When Nb2Ni in I4/mcm (+2.4% biaxial strain in the (100) plane, other dimensions held) is calculated with PBEsol (remark: without LO-TO splitting), the highest zone-center phonon is 281 cm-1. When tetragonal SnHgCuAgS4 in I-4 (+0.5% biaxial strain in the (100) plane) is calculated with B3LYP, the theoretical band gap is 1.02 eV. We ran PBEsol on trigonal Cu4Cd4S7Se in P3m1 and found that its density of states within about 0.4 eV of the Fermi level is 0.609 states/eV per atom. We ran HSE06 on tetragonal SbSO in I4/mmm (+2% uniaxial strain along [110]) and found that its energy relative to the unstrained cell is 4.251 meV/atom and its uniaxial stress, positive in tension is 3.874 GPa. We ran HSE06+BSE on tetrarooseveltite (BiAsO4) (-1% biaxial strain in the (110) plane) and found that its refractive index at 589 nm with excitons is 2.433. Experiment gives unstrained BiAsO4 (tetrarooseveltite, scheelite type, I41/a) a refractive index of 2.2 (at 589 nm, mean index). We ran r2SCAN on Zn2ScGa3O8 in R-3m and found that its lowest optical phonon at the zone centre (negative if imaginary) is 122.2 cm⁻¹. When tetragonal Ni-Cu-Al compound Ni2CuAl in I4/mmm (-1% biaxial strain in the (001) plane) is calculated with r2SCAN, the density of states within about 0.2 eV of the Fermi level is 0.328 states/eV per atom, the mean Fermi velocity is 6.737 10⁵ m/s, the energy relative to the unstrained cell is 1.178 meV/atom and the mean in-plane stress, positive in tension is -1.457 GPa. When rhombohedral Ni-Pt-Ag-Bi compound Ni2PtAg3Bi6 in R-3 is calculated with r2SCAN, the lattice constant a is 7.542 Å, the lattice constant c is 17.00 Å, the density is 11.24 g/cm³, the mean distance to the nearest neighbour is 2.768 Å, the shortest distance from Pt to its first shell of neighbours is 2.846 Å and the longest distance from Pt to its first shell of neighbours is 2.847 Å. When Bi2CrAlO6 in R3 is calculated with BLYP (remark: doubtful: it includes the strain energy of another functional's geometry), the formation energy is -1.87 eV/atom. We ran LDA on trigonal barium arsenide (Ba3As2) in P-3m1 and found that its formation energy is -1.12 eV/atom. We ran HSE06 on ZnCdAt4 in P2221 and found that its theoretical band gap is 2.67 eV. We ran PBEsol on tetragonal barium strontium zinc nitride (BaSrZnN2) in I4mm and found that its lowest optical phonon at the zone centre (negative if imaginary) is 92.47 cm⁻¹, its mean lattice thermal conductivity at 300 K is 2.357 W/(m K), its lattice thermal conductivity across the c axis at 300 K is 2.247 W/(m K), its lattice thermal conductivity along the c axis at 300 K is 2.579 W/(m K) and its mean lattice thermal conductivity at 300 K with a single isotope of each element is 2.373 W/(m K). When CdZnTe2 in Pmm2 is calculated with PBEsol, the volume is 30.9 Å³/atom. When trigonal Zn3HgSTe3 in P3m1 (+2.4% biaxial strain in the (10-10) plane) is calculated with revPBE0 (remark: doubtful), the theoretical smallest direct gap is 1.062 eV. When trigonal CsGeSbBr6 in P312 is calculated with PBEsol, the shear modulus (Hill average) is 3.66 GPa, the Young's modulus (Hill average) is 9.97 GPa, the elastic constant C11 is 20.17 GPa, the elastic constant C12 is 12.39 GPa and the elastic constant C13 is 9.13 GPa. When SrHgF4 in P4/mmm (1 + 1 superlattice) is calculated with LDA (remark: doubtful: it includes the strain energy of another functional's geometry), the formation energy is -2.90 eV/atom. We ran PBEsol on Nb2Pd in Fmmm (+1% biaxial strain in the (100) plane) and found that its volume is 16.5 Å³/atom. When trigonal lanthanum platinum zinc silicide (LaPt2ZnSi2) in P-3m1 is calculated with HSE06, the theoretical band gap is 0.00 eV. When Sb4Se2S in R-3m (at 1.5 GPa) is calculated with r2SCAN+D3(BJ) (remark: without LO-TO splitting), the highest zone-center phonon is 227 cm-1. When rhombohedral potassium lanthanum thallium iodide (KLaTl2I6) in R3 is calculated with HSE06, the theoretical smallest direct gap is 4.051 eV. We ran rVV10 on orthorhombic titanium oxide (TiO3) in Cmcm and found that its volume is 10.6 Å³/atom. We ran PBEsol on tetragonal Zr-Ag-Au compound ZrAgAu in I4mm and found that its lowest optical phonon at the zone centre (negative if imaginary) is 115.2 cm⁻¹. We ran LDA on cubic barium rhodium tantalum oxide (Ba2RhTaO6) in Fm-3m (remark: without LO-TO splitting) and found that its highest zone-center phonon is 823 cm-1. We ran SevenNet-l3i5 (machine-learned potential) on monoclinic Al3Mg3Sb3SO2 in Cm (remark: doubtful: the cell's symmetry or starting geometry may have kept it from a lower structure) and found that its lowest optical phonon at the zone centre (negative if imaginary) is 41.09 cm⁻¹. We ran HISS on tetragonal Sr-Au-Bi compound SrAuBi in I4_1md and found that its volume is 31.0 Å³/atom. Measurements on SrAuBi (P63/mmc) find a volume of 28.80 Å³/atom (diffraction). When FeSi-type AlPt is calculated with r2SCAN-L, the volume is 14.7 Å³/atom. We ran SevenNet-0 (machine-learned potential) on SrCaPtAu in C2 and found that its volume is 26.4 Å³/atom. When tetragonal Cr-Rh-Cu-Ga compound CrRh4CuGa2 in P4/mmm (at 7.5 GPa) is calculated with PBEsol, the density of states within about 0.4 eV of the Fermi level is 0.640 states/eV per atom, the highest zone-centre vibration of the computed cell is 287.4 cm⁻¹ and the largest spin moment on one atom is 2.271 μB. When trigonal silver aluminum sulfide (AgAlS2) in P3m1 (-0.5% biaxial strain in the (10-10) plane) is calculated with SCAN+rVV10, the theoretical smallest direct gap is 2.446 eV. When unstrained AgAlS2 (I-42d) is measured, the band gap is 3.13 eV (single crystal, room-temperature gap). We ran DSH on B3 MgTe (+1.6% biaxial strain in the (001) plane, other dimensions held) and found that its theoretical band gap is 3.55 eV. In experiments on unstrained MgTe (F-43m), the band gap is 3.6 eV. We ran HSE06+D3(BJ) on 2H-SnS2 in P-3m1 (+2.4% uniaxial strain along [11-20]) and found that its theoretical band gap is 1.96 eV. As measured, unstrained SnS2 (P-3m1) has a band gap of 2.2 eV (298 K, direct). When trigonal BaMg2SbBi in P3m1 is calculated with PET-OMAD-S (machine-learned potential), the formation energy is -0.71 eV/atom.